DFT results

A (110) thin film of PbSbO₂I (thickness ≈ 11 Å, indices referred to the ordered cell, Br substituted for the outermost I) was studied in rMS-RPBEl, where its computed minimum direct band gap equals 2.619 eV. Within r2SCAN, v(Te)× in Zn₂Mg₂Se₃Te [Cm] (32-atom simulation cell) is found to have a mean outward NN displacement Δr around the defect of -0.233 Å and a maximum atomic displacement in the host lattice of 0.835 Å. Within rMS-RPBEl, TiVC [I-4m2] (remark: doubtful: it includes the strain energy of another functional's geometry) is found to have an enthalpy of formation of -0.5 eV per atom. Within RS-DDH, Li(Sc) in zircon VScO₄ (1 out of 6) is found to have a computed largest Eg near the Fermi energy of 3.168 eV, a computed highest occupied to lowest unoccupied eigenvalue gap of 0.818 eV and a largest local spin magnetic moment μ_spin of 0.430 μB. Measurements on undoped VScO4 (I41/amd) find an optical gap of 3.49 eV (77 K, lowest band of the luminescence excitation spectrum). The (110) facet of ZnAg₄Pd₅ [P4/mmm] (d_slab = 8.0 Å) was studied in HSE06, where its vacuum work function equals 4.6 eV. Within r2SCAN, the (110) facet of VNiO₄ [C2/c] (d_slab = 9.0 Å) is found to have a mean nearest-neighbour distance of 1.721 Å, a film thickness measured between the outermost atomic centers of 6.774 Å and a shortest interatomic contact of 1.645 Å. Within MACE-MPA-0 (machine-learned potential), a neutral Ba vacancy (site 2 of 2) in Ba2BiNbO6 [R3] (30-atom cell, from the pure elements) is found to have an E_f of 5.4 eV. Cu(Te)× (next to 3 Cu and 1 In) in InCuTe₂ [Pmn2₁] (32-atom simulation cell) was studied in r2SCAN (remark: doubtful: a label or description may not fit the structure that was computed), where its mean outward NN displacement Δr around the defect equals -0.598 Å. Within HSE06, a (11-20) film of ZrTa2WC4 (about 8 Å thick, with Nb for the outermost Ta) is found to have a DOS within ~0.2 eV of EF of 0.320 states/eV per atom. Within PBEsol, v(O)× (site 6 of 8) in Ti₂NbHfO₈ [Pmm2] (24-atom simulation cell) is found to have a DOS within ~0.4 eV of EF of 0.383 states/eV per atom. Mo₂NbS₂Se₄ [Cm] was studied in r²SCAN+D3(BJ), where its average layer-to-layer distance equals 6.285 Å. The (101̄0) facet of Sn₃Ni₂RhSc₃ [P6̄2m] (d_slab = 6.3 Å) was studied in BEEF-vdW, where its DOS within ~0.2 eV of EF equals 0.759 states/eV per atom.